First-principles data

Task: estimate the CHGNet 0.3.0+D3(BJ) (machine-learned potential) result for the (0001) surface of ilmenite-type LiNbO3 [R-3] (9.4 Å film).
Answer: specific surface energy 0.49 J m-2

Q: What does PBEsol give for the (100) surface of Cs3BrI2 [No. 65] (9.4 Å film)?
A: The specific surface energy is 0.13 J m-2.

Q: What does PBEsol give for N_O (site 1 of 2) in GeSiO4 [No. 20] (1 in 16)?
A: The total magnetic moment per cell is 1 μB and the largest local magnetic moment (spin contribution) is 0.532 μB.

Task: estimate the SevenNet-l3i5 (machine-learned potential) result for neutral N_i in anti-NiAs-type NbN (36-atom cell, N-rich).
Answer: defect formation enthalpy ΔHf 2.94 eV

Task: estimate the r2SCAN+rVV10 result for the (10-10) surface of WZ InP (14.6 Å film).
Answer: calculated energy band gap 1.17 eV
In the lab, InP (P63mc) shows a band gap of 1.42 eV (nanostructure, 300 K, photoluminescence).

Task: estimate the PBEsol result for Fe2Co3Al [No. 123].
Answer: DOS within ~0.4 eV of EF 0.529 states/eV per atom, spin polarization near EF -27.22 % and largest local magnetic moment (spin contribution) 2.781 μB

Q: What does LDA give for the (100) surface of Si3CGe2 [I-4m2] (3.6 Å film)?
A: The specific surface energy is 0.99 J m-2.

Q: What does r2SCAN+D3(BJ) give for HfZrSe2Te2 [No. 156]?
A: The DOS within ~0.4 eV of EF is 0.131 states/eV per atom.

Q: What does PBE give for the (101) surface of NbNiSi [No. 131] (9.9 Å film)?
A: The WF is 3.42 eV.

Q: What does LDA give for a (110) film of CoSi2 (about 8 Å thick, with W for the outermost Si)?
A: The total magnetic moment per atom is 0.00 μB per atom.

Q: What does PET-OMat-S (machine-learned potential) give for the (001) surface of C54 TiSi2 [No. 70] (8.5 Å film)?
A: The specific surface energy is 1.71 J m-2.

Q: What does LDA give for NbC [P-6m2]?
A: The DOS within ~0.4 eV of EF is 0.738 states/eV per atom.

Q: What does PBE give for the (11-20) surface of FeNi [No. 166] (8.8 Å film)?
A: The DOS within ~0.2 eV of EF is 1.052 states/eV per atom, the spin polarization near EF is -67.29 % and the largest local magnetic moment (spin contribution) is 2.963 μB.

Task: estimate the LDA result for an atomically thin sheet of HfVS4 [No. 10] (1 layer).
Answer: WF 5.97 eV

Q: What does PBE+D3(BJ) give for Ga2TeSe [No. 160]?
A: The volume per atom is 27.2 Å3/atom.

Task: estimate the rev-vdW-DF2 result for an atomically thin sheet of CdI2-type FeCl2 (1 layer).
Answer: WF 5.69 eV